Simulation summary

compound; symmetry; lab value; method; calculated largest energy gap near the Fermi level [eV]; calculated gap between the highest occupied and lowest unoccupied levels [eV]
ordered PbSe0.5Te0.5; C2/m, #12; PbSe0.5Te0.5 (alloy, Fm-3m): band gap = 0.3 eV (300 K, optical gap); r2SCAN meta-GGA; 0.863; 0.863